Within r²SCAN, LuS₄Y₃ (C2/m, monoclinic) is found to have a reflectivity for light of wavelength 450 nm of 45 %, a reflectivity for light of wavelength 550 nm of 79 %, a reflectivity for light of wavelength 633 nm of 87 % and a reflectivity for light of wavelength 650 nm of 88 %. OTeV (Pmmn, orthorhombic) was studied in r²SCAN+rVV10, where its slope of ln(magnetic moment) vs. ln(volume) equals 0.27 and its bulk modulus equals 37.3 GPa. Within r²SCAN+rVV10, BaBr₆Th (Pmma, orthorhombic) is found to have an electron band mass of 13.00 m₀. F₄KNaRb (Cmc2₁, orthorhombic) was studied in r²SCAN, where its formation enthalpy equals -2.5 eV per atom. Within r²SCAN, Ru₆Ti₅V (Immm, orthorhombic) is found to have a DOS(E_F) of 0.32 per eV per atom. Within r²SCAN+rVV10, KPo₂Sb (C2/c, monoclinic) is found to have an electron effective mass along a direction 10° from [100] of 0.18 m₀, a m_e* along b of 0.35 m₀ and an effective electron mass at 10° to the ab-plane normal of 1.9 m₀. CdBeTe2 (Pmn21) was studied in r²SCAN+rVV10, where its elastic modulus c11 equals 78.3 GPa, its elastic modulus c12 equals 22.4 GPa, its elastic modulus c13 equals 35.2 GPa, its elastic modulus c22 equals 95.5 GPa, its elastic modulus c23 equals 42.4 GPa and its elastic modulus c33 equals 71.9 GPa. sodium octafluorotantalate (C2/c, monoclinic) was studied in r²SCAN, where its volume per atom equals 12 Å³ per atom. When it is measured, the volume is 12.28 Å³/atom (153 K, diffraction). GaMgScZn (F-43m, cubic) was studied in r²SCAN, where its mean Sc Bader volume equals 12.3 Å3, its mean Mg Bader volume equals 6.1 Å3, its mean Zn Bader volume equals 24.4 Å3 and its mean Ga Bader volume equals 28.5 Å3. Within r²SCAN, Co₂NiRh (I4/mmm, tetragonal) is found to have a volume-specific absorption cross-section σ_abs/V of a small sphere in H₂O (400–700 nm) of 12 μm²/μm³ and a volume-specific absorption cross-section σ_abs/V of a small sphere in H₂O (700–1350 nm) of 3.4 μm²/μm³. LiSrPO4 (P61) was studied in r²SCAN, where its ΔE(VB1–VB2) equals 0.00 eV. AcBrO₄Tc (C2/m, monoclinic) was studied in r²SCAN, where its formation enthalpy equals -2.3 eV per atom. Au₅Ca₂Ga₃ (P-4m2, tetragonal) was studied in r²SCAN, where its DOS(E_F) equals 0.32 per eV per atom. BaIrTi (P4/nmm, tetragonal) was studied in r²SCAN, where its unsigned quadrupole coupling constant (QCC) of Ti equals 14.8 MHz and its highest pure quadrupole resonance frequency of titanium equals 3.17 MHz. Within r²SCAN+U+rVV10, Cl₁₂Cs₂Cu₃Pa (R-3m, rhombohedral) is found to have a distance between the nearest copper and chlorine atoms of 2.29 Å, a distance between the nearest protactinium and chlorine atoms of 2.56 Å and a distance between the nearest cesium and chlorine atoms of 3.53 Å. Within r²SCAN, AtBi₂O₄Y (P4/mmm, tetragonal) is found to have a volume per atom of 19 Å³ per atom. luzonite-type In₀.₂₅Ga₀.₇₅N was studied in HSE, where its computed E_gap equals 2.1 eV. Measurements on In0.25Ga0.75N (alloy, P63mc) find a band gap of 2.55 eV (film, 105 nm, 295 K, optical transmission). Cr₁₁Mo₅ (Pm, monoclinic) was studied in r²SCAN, where its molybdenum 4d density of states at the Fermi energy per eV per molybdenum atom equals 0.18 and its chromium 3d density of states at the Fermi energy per eV per chromium atom equals 0.17. FeLa₃ (P-1, triclinic) was studied in r²SCAN, where its unscreened intraband plasma energy equals 2.22 eV, its minimum unscreened ħω_p over polarizations equals 1.91 eV, its lowest plasmon energy equals 10.13 eV, its localized surface plasmon resonance quality factor −ε_1/ε_2 at 633 nm equals 0.04, its α_s (opaque sample) equals 42 % and its T_vis of a 10 nm film equals 21 %. Cl₆MnSn₂ (P4₂/mnm, tetragonal) was studied in r²SCAN+U+rVV10, where its electron band mass equals 1.20 m₀. Within r²SCAN, Au₄YZn₆ (P-6m2, hexagonal) is found to have a formation enthalpy of -0.4 eV per atom. Al₂PtRh (P4/mmm, tetragonal) was studied in r²SCAN, where its volume per atom equals 14 Å³ per atom. Within r²SCAN, PdGaGe (F-43m) is found to have a DOS(E_F) of 0.30 per eV per atom. Ba2ZnAsP (Pmmn) was studied in r²SCAN+rVV10, where its shear modulus G equals 20.8 GPa, its elastic modulus equals 53.9 GPa, its Poisson's ratio ν equals 0.29, its density ρ equals 5.02 g/cm³, its bulk modulus equals 43.6 GPa and its elastic anisotropy index Aᵁ equals 0.95.